With PET-MAD-S 1.6 (machine-learned potential), we obtain for AlGaTa2O8 (Cm) a bulk modulus of 192 GPa.
With LDA, we obtain for ScCuSi (P-62m) (remark: doubtful: it includes the strain energy of another functional's geometry) a formation energy of -0.72 eV per atom.
Calculations on 3R-MoS$_{2}$ with evGW0@r2SCAN yield a calculated band gap of 1.42 eV.
With PBEsol, we obtain for α-KHF$_{2}$ a formation energy of -2.32 eV per atom. As measured, it has a formation enthalpy of -221.72 kcal/mol, or -2.4037 eV/atom (α, 298 K).
Calculations on Mg2CdHgSe4 (I-4) with SevenNet-0 (machine-learned potential) yield a volume of 28.7 Å³ per atom.
Calculations on InB$_{2}$P$_{3}$ (P3m1, no. 156) with PBEsol yield a density of states within about 0.2 eV of the Fermi level of 0.233 states/eV per atom.
Calculations on K$_{2}$LaYO$_{4}$ (P2/m, no. 10) with r2SCAN yield a hole mass (harmonic mean over directions) of 1.216 m_e.
With r2SCAN, we obtain for Sc$_{3}$TiIn$_{4}$ (I4/mmm, no. 139) a magnetic moment of 0.37 μB per atom.
Calculations on RbScO$_{2}$ (P6$_{3}$/mmc, no. 194) (at 4.5 gigapascals) with BEEF-vdW (remark: without LO-TO splitting) yield a highest zone-center phonon of 590 cm⁻¹.
With HSE06, we obtain for BaSrAl4O8 (P-31m) a lattice constant a of 5.266 Å, a lattice constant c of 7.922 Å, a density of 4.023 g/cm³ and a mean distance to the nearest neighbour of 1.898 Å.
With r2SCAN, we obtain for W$_{2}$CSi (Imm2, no. 44) an electron-phonon coupling constant λ of 0.327 and an electrons' mean free path at 300 K of 8.344 nm.
Calculations on SrSnSeO$_{6}$ (P312, no. 149) with PBEsol yield a lowest optical phonon at the zone centre (negative if imaginary) of 121.9 cm⁻¹, a mean electronic relative permittivity of 3.631, a long-wavelength refractive index (mean over directions) of 1.905 and a birefringence (extraordinary less ordinary index) of -0.198.
With LDA, we obtain for NbAu (Cmme) a formation energy of -0.15 eV per atom.
With mBEEF, we obtain for MgRhCuZn (Pmmm) a volume of 13.7 Å³ per atom.
Calculations on HfMnAu4 (P4/mmm) (at 4 GPa) with HSE06 yield a calculated band gap of 0.00 eV.
With r2SCAN, we obtain for BeCd$_{2}$Te$_{3}$ (P3m1, no. 156) a lowest optical phonon at the zone centre (negative if imaginary) of 20.82 cm⁻¹, a mean electronic relative permittivity of 7.331 and a long-wavelength refractive index (mean over directions) of 2.708.
With optB88-vdW, we obtain for La$_{2}$AsBi (R$\bar{3}$m, no. 166) a volume of 33.0 Å³ per atom.
With HSE06, we obtain for La$_{2}$MnCoSi$_{6}$ (Amm2, no. 38) a volume of 16.8 Å³ per atom.
With LAK, we obtain for Pd$_{4}$Mo (R$\bar{3}$m, no. 166) (same cell size and shape as Ta$_{4}$Mo) a density of states within about 0.2 eV of the Fermi level of 0.958 states/eV per atom.
Calculations on ordered Mg$_{0.25}$Hg$_{0.75}$Te (I$\bar{4}$2m, no. 121) with PET-OMAD-S (machine-learned potential) yield a volume of 34.3 Å³ per atom.
With MACE-MPA-0 (machine-learned potential), we obtain for Ta$_{5}$W$_{3}$N$_{8}$ (C2/m, no. 12) a volume of 10.6 Å³ per atom.
With HSE06, we obtain for MgAgGaS$_{3}$ (Cm, no. 8) a calculated band gap of 2.01 eV.
Calculations on Mn$_{2}$CoGe (F$\bar{4}$3m, no. 216) (under uniaxial strain of +1.5% in the [001] direction) with MS-PBEl yield a volume of 12.6 Å³ per atom.
With HSE06, we obtain for WMo$_{2}$Mn (F$\bar{4}$3m, no. 216) an elastic constant C44 of 127.7 GPa, a Poisson's ratio (Hill average) of 0.289, a longitudinal speed of sound in a polycrystal of 6.182 km/s, a transverse speed of sound in a polycrystal of 3.368 km/s and an elastic Debye temperature of 460.5 K.
Calculations on Cs$_{2}$MgC$_{2}$O$_{6}$ (R$\bar{3}$m, no. 166) with PBEsol (remark: doubtful: it relaxed to a cell whose proportions differ from the given one's by over 8%; without LO-TO splitting) yield a highest zone-center phonon of 1409 cm⁻¹.
Calculations on SiBr$_{3}$ (R$\bar{3}$, no. 148) (at 4 gigapascals) with HSE06+D3 yield a change in volume of -25.45 %.
With MACE-MPA-0 (machine-learned potential), we obtain for antiperovskite La$_{3}$InO (Pm$\bar{3}$m, no. 221) a lowest optical phonon at the zone centre (negative if imaginary) of 64.56 cm⁻¹.
Calculations on HfZrCN (P4/mmm, no. 123) with r2SCAN (remark: without LO-TO splitting) yield a highest zone-center phonon of 547 cm⁻¹.
Calculations on ordered Mo$_{1.5}$W$_{1.5}$Pt (C2, no. 5) with optB88-vdW (remark: doubtful: it includes the strain energy of another functional's geometry) yield an energy of mixing from Mo3Pt and W3Pt in the P2/m structure of 0.301 meV/atom.
Calculations on AgLaY (Cmcm, no. 63) with HSE06 yield a calculated band gap of 0.00 eV.
With HSE06, we obtain for TlSbF$_{4}$ (C2, no. 5) a volume of 21.8 Å³ per atom. In experiments on TlSbF4 (P21/c), the volume is 18.04 Å³/atom (diffraction).
With r2SCAN+D3(BJ), we obtain for CaAgSeI (R$\bar{3}$m, no. 166) a calculated smallest direct gap of 2.061 eV.